Task: estimate the r2SCAN meta-GGA result for triclinic Ba₈O₂₃Pd₈ in P1̄ (no spin).
Answer: atomic volume 15.4 A^3/atom

Task: estimate the r2SCAN+rVV10 result for monoclinic GaMg₁₈Ni₈Sb₈Te₁₂Zn in Pm.
Answer: atomic volume 22.1 A^3/atom

When MgAlBO4 (Pnma) is measured, the volume is 8.66 Å³/atom (diffraction).
Task: estimate the r2SCAN meta-GGA result for MgAlBO4 in I-4.
Answer: atomic volume 10.1 A^3/atom

As measured, GaTe (C2/m) has a volume of 29.94 Å³/atom (diffraction).
Q: What does r2SCAN meta-GGA give for hexagonal GaTe in P63/mmc?
A: The atomic volume is 31.8 A^3/atom.

Q: What does r2SCAN meta-GGA give for Nb9Ga4C6 in P-31m?
A: The atomic volume is 15.8 A^3/atom.

Q: What does r2SCAN+rVV10 give for Ta8InTe in I4mm?
A: The atomic volume is 19.8 A^3/atom.

Q: What does r2SCAN meta-GGA give for hexagonal B₃C₃Sc in P6₃/mcm?
A: The atomic volume is 10.3 A^3/atom.

Task: estimate the r2SCAN+U result for monoclinic Bi₂O₆SbY in P2/c.
Answer: atomic volume 17.0 A^3/atom

Task: estimate the r2SCAN+rVV10 result for orthorhombic IrSbTe in Pmn2₁.
Answer: atomic volume 23.0 A^3/atom

Q: What does r2SCAN meta-GGA give for Cu9Pb2Sn8 in P-3m1?
A: The atomic volume is 19.7 A^3/atom.

Q: What does r2SCAN+rVV10 give for rhombohedral Pd₃Se₂ in R32?
A: The atomic volume is 18.6 A^3/atom.

Task: estimate the HSE06 hybrid DFT result for rhombohedral Al₁₆CuLi₁₅O₃₂ in R3̄m.
Answer: atomic volume 8.1 A^3/atom

Experimentally, Bi2O5Se (Aem2) has a volume of 15.91 Å³/atom (293 K, diffraction).
Task: estimate the r2SCAN+rVV10 result for alpha-Bi₂O₅Se.
Answer: atomic volume 15.7 A^3/atom

Q: What does r2SCAN meta-GGA give for orthorhombic FeLaSi₂ in Cmcm?
A: The atomic volume is 18.6 A^3/atom.

Q: What does r2SCANh give for BiRhHf14Ti8O48 in Cmm2?
A: The atomic volume is 11.7 A^3/atom.

Q: What does r2SCAN+rVV10 give for rhombohedral KS₁₆Sc₁₂ in R3̄m?
A: The atomic volume is 22.1 A^3/atom.

Q: What does r2SCAN+rVV10 give for Pr3NiTe in P21/m?
A: The atomic volume is 29.0 A^3/atom.

Task: estimate the r2SCAN+rVV10 result for tetragonal CsCu₂GeZn in P4/nmm.
Answer: atomic volume 20.9 A^3/atom

Q: What does HSE06 hybrid DFT give for CaAlSnN3 in Pmc21?
A: The atomic volume is 14.1 A^3/atom.

Task: estimate the r2SCAN meta-GGA result for tetragonal Ag₂HgPt₂ in I4/mmm (no spin).
Answer: atomic volume 16.9 A^3/atom

Q: What does r2SCAN+rVV10 give for orthorhombic Ac₂GaN₃ in Cmcm?
A: The atomic volume is 16.5 A^3/atom.

In experiments on BiAsO4 (P21/c), the volume is 13.35 Å³/atom (diffraction).
Q: What does HSE06 hybrid DFT give for BiAsO4 in I41/amd?
A: The atomic volume is 14.2 A^3/atom.

Task: estimate the r2SCAN+rVV10 result for hexagonal Nb₈P₄Se₈Tl in P6̄m2.
Answer: atomic volume 22.3 A^3/atom

Task: estimate the r2SCAN meta-GGA result for tetragonal Ir₃Ni in I4/mmm.
Answer: atomic volume 13.4 A^3/atom